Computed values

Ag₂Ga₂SeSTe₂ (C2, monoclinic), -0.5% biaxial strain in the (001) plane by LDA → energy relative to the unstrained cell 0.289 meV/atom, mean in-plane stress, positive in tension -0.383 GPa
MgHg₂ZnTe₄ (P3m1, trigonal) by LDA → volume 31.7 Å³ per atom
L1₂-ordered Pt₃Ag, +2.4% biaxial strain in the (001) plane by EAM (force field) → lowest optical phonon at the zone centre (negative if imaginary) 82.36 cm⁻¹
MgCdZnO₃ (P3m1, trigonal) by PBEsol → elastic constant C33 221.6 GPa, elastic constant C44 20.34 GPa, Poisson's ratio (Hill average) 0.388, longitudinal speed of sound in a polycrystal 5.489 km/s, transverse speed of sound in a polycrystal 2.346 km/s, elastic Debye temperature 333.8 K
TiCu₃S₄ (P-43m, cubic) by r²SCAN (remark: doubtful) → phonon-limited resistivity at 300 K 162.6 μΩ cm
ordered Mg₀.₂₅Zn₀.₇₅O (P-4m2, tetragonal) by PBEsol → volume 11.8 Å³ per atom
NaRa2O6I (Fm-3m) by r²SCAN → computed smallest direct gap 3.032 eV
SnGe2Sb2Te6 (R3m), at 4 GPa by r²SCAN+rVV10 → lattice constant a 4.166 Å, lattice constant c 61.25 Å, density 6.888 g/cm³, mean distance to the nearest neighbour 2.901 Å, shortest distance from Ge to its first shell of neighbours 2.774 Å, longest distance from Ge to its first shell of neighbours 2.774 Å
VGe2 (P6222) by HSE06 (remark: without LO-TO splitting) → highest zone-center phonon 297 cm⁻¹
Hg₃Al₃S₃IBr₂ (P31m, trigonal) by r²SCAN → electron effective mass 0.28 electron masses
FrBaF₃ (R3c, rhombohedral) by PBE0+SOC → volume 25.7 Å³ per atom
CaSnO₃ (Imma, orthorhombic) by r²SCAN → volume 12.6 Å³ per atom; vs experiment: CaSnO3 (Pm-3m): volume 10.97 Å³/atom (diffraction)
Al₃Si (Pm-3m, cubic) by HSE06 (remark: doubtful) → density of states within about 0.2 eV of the Fermi level 0.317 states/eV per atom, mean Fermi velocity 13.11 10⁵ m/s
Y₃S₂ (R-3m, rhombohedral) by r²SCAN+SOC → formation energy -1.85 eV per atom
ZnH₂CdO₂Cl₂ (P3m1, trigonal) by HSE06 → electron effective mass 0.35 electron masses
In₂Al₂PAs₃ (P-4m2, tetragonal), -1% biaxial strain in the (110) plane by rev-vdW-DF2 → computed band gap 0.65 eV